At the DFT-PBEsol level, the (100) facet of monoclinic ZrSe2 (P21/c) (6.4 Å thick film) shows a surface energy per unit area of 0.1 J/m^2.

According to HSE06@PBE, the (11-20) surface of HgZnS2 (P3m1) (7.9 Å film) has an electron affinity (EA) of 4.1 eV.

According to r2SCAN+rVV10, a sheet of Sb4Se3S3 (P2/m) (1 layer) has a ΔH_f of -0.2 eV/atom.

According to rev-vdW-DF2, an isolated sheet of monoclinic Nb3MoS8 (Cm) (1-layer slab) has an energy of cleavage of 0.5 J/m^2.

At the DFT-r2SCAN level, Sb at the Sn position in trigonal ordered Sn0.125Ge0.75Si0.125 (P3m1) (1-in-4 replacement) (remark: doubtful) shows a density of electronic states g(E) within roughly 0.4 eV on either side of the Fermi level of 0.124 states/eV per atom.

At the DFT-PBE level, a neutral O-site vacancy (site 1 of 4) in orthorhombic ordered Sn0.75Ge0.25O2 (Pmmm) (24-atom simulation cell, with respect to the elemental phases) (remark: doubtful: it includes the strain energy of another functional's geometry) shows a defect formation enthalpy ΔH_f of 3.9 eV.

At the DFT-PBE level, Cl at the Se position in tetragonal ordered CdSe0.5Te0.5 (P-4m2) (1-in-8 replacement) shows a cell length a of 4.572 Å, a lattice constant c of 6.388 Å, a mean distance between the dopant and its 4 nearest neighbours of 2.931 Å and a change in cell volume per atom of 1.382 %.

According to DFT-PBE, a neutral Si-on-N antisite (next to 4 Hf) in Hf5SiN8 (F-43m) (28-atom cell, from the pure elements) (remark: doubtful) has a defect formation enthalpy ΔH_f of 5.1 eV.

At the PET-OMat-S (machine-learned potential) level, MgSiAs2 (P3m1) (remark: without LO-TO splitting) shows a top zone-centre optical mode of 403 cm⁻¹.

At the DFT-PBE level, SnGe2SiO8 (Pm) shows a volume of 10 Å3/atom.

According to LDA+U, orthorhombic MgCdZnTe3 (Imm2) has an effective mass of electrons of 0.11 m0.

According to DFT-r2SCAN, alpha-cristobalite-like CO2 has a volume of 8 Å3/atom. In the lab, CO2 (Pa-3) shows a volume of 14.82 Å³/atom (150 K, diffraction).

According to PBE+D3, the (100) surface of ε-Ag3Sn (Pmmn) (11.9 Å film) (remark: doubtful: it includes the strain energy of another functional's geometry) has a surface energy per unit area of 1.1 J/m^2.

According to DFT-PBE, Se substituting for Cl (site 1 of 2) in Na4Cl3Br (Immm) (under -0.75% of biaxial strain in the (100) plane, 16.7% Se) has a calculated widest gap in the density of states around E_F of 3.247 eV and a calculated occupied-unoccupied gap of 0.000 eV.

At the DFT-PBEsol level, the (100) facet of tetragonal Cd3STe2 (I-4m2) (6.8 Å thick film) (remark: doubtful: it includes the strain energy of another functional's geometry) shows a surface energy per unit area of 0.3 J/m^2.

According to DFT-PBEsol, the (110) facet of orthorhombic Co3Fe2Ni (Pmm2) (4.0 Å thick film) has a net magnetic moment μ of 1.9 μB per atom.

According to SevenNet-l3i5+D3(BJ) (machine-learned potential), F at the O position in alpha-quartz SiO2 (P3121) (1-in-18 replacement) has a substitutional energy of 2.5 eV.

According to optB88-vdW, tetragonal ordered Ga0.5Al0.5N (P4/mmm) (remark: doubtful: it includes the strain energy of another functional's geometry) has a ΔH_f of -0.8 eV/atom.

At the DFT-PBEsol level, ferroelectric LiNbO3 (R3c) shows a low-frequency dielectric constant of 38. In experiments on it, the static permittivity is 28 (single crystal, along polar axis).

At the rSCAN level, Co at the Fe position (site 1 of 3) in rhombohedral YFe3 (R-3m) (11.1% Co-doped) shows a density of electronic states g(E) within roughly 0.4 eV on either side of the Fermi level of 0.678 states/eV per atom, a DOS spin polarization near E_F of -48.99 %, a total spin moment per cell of 18 μ_B and a maximum local spin moment of 2.548 μ_B.

According to DFT-PBE, monoclinic Au3CuSn4 (C2/m) has a density of electronic states g(E) within roughly 0.2 eV on either side of the Fermi level of 0.350 states/eV per atom.

According to DFT-PBE, Zr6CN3 (R3) has a density of electronic states g(E) within roughly 0.4 eV on either side of the Fermi level of 0.546 states/eV per atom.

At the DFT (LDA) level, Na2TeO3 (P-3) shows an effective mass of electrons of 1.10 m0.

At the r2SCAN+D4 level, Zn at the Cd position (site 4 of 5) in trigonal MgCd5Te6 (P3m1) (1-in-15 replacement) (remark: doubtful: it includes the strain energy of another functional's geometry) shows a substitutional energy of 0.1 eV.

According to DFT (LDA), the (10-10) surface of InP (P63/mmc) (10.1 Å film) has an E_vac − E_F of 5.5 eV. Experimentally, InP (zincblende, F-43m) has a work function of 4.65 eV (5e+15 carriers per cm³, 300 K, n-type, photoemission).

According to PBE+D3(BJ), an isolated sheet of trigonal TiSeTe (P3m1) (1-layer slab) has a density of electronic states g(E) within roughly 0.2 eV on either side of the Fermi level of 0.448 states/eV per atom.

According to DFT-r2SCAN, the (100) facet of tetragonal ordered In0.75Ga0.25Te (I-42m) (4.1 Å thick film) has a VBM depth below vacuum of 5.2 eV.

At the DFT-r2SCAN level, the (100) facet of orthorhombic Zn2CdS3 (Cmc21) (5.9 Å thick film) shows a surface energy per unit area of 0.5 J/m^2.

According to DFT-PBE, monoclinic IrCo2Ni (P21/m) has a density of electronic states g(E) within roughly 0.2 eV on either side of the Fermi level of 1.217 states/eV per atom, a DOS spin polarization near E_F of -33.18 % and a maximum local spin moment of 1.853 μ_B.

At the DFT-PBE level, monoclinic MgPd3N3F3 (Pm) shows a D_calc of 5.373 g/cm^3, a mean nearest-neighbor separation of 1.925 Å, a cell length a of 6.233 Å, a lattice parameter b of 3.078 Å, a lattice constant c of 7.655 Å and a cell angle beta (conventional cell) of 111.3 °.

At the MACE-MPA-0 (machine-learned potential) level, the (110) facet of tetragonal ordered Mg0.5Cd0.25Zn0.25O (P4mm) (8.9 Å thick film) shows a surface energy per unit area of 0.5 J/m^2.

At the DFT-r2SCAN level, the (010) facet of orthorhombic Pb4SnS5 (Immm) (8.7 Å thick film) shows a mean nearest-neighbor separation of 2.864 Å, a film thickness t from the outermost nuclear positions of 5.780 Å and a shortest interatomic distance of 2.814 Å.